Ni2Zr3RuSi3 [P3m1] was studied in GGA-PBE, where its mean atomic volume equals 17.3 Å3/atom.
Experimentally, TiSO5 (Pnma) at ambient pressure has a volume of 12.95 Å³/atom (298 K, diffraction). Within TPSS, TiSO5 [Pnma] (P = 6 GPa) is found to have a mean atomic volume of 13.3 Å3/atom.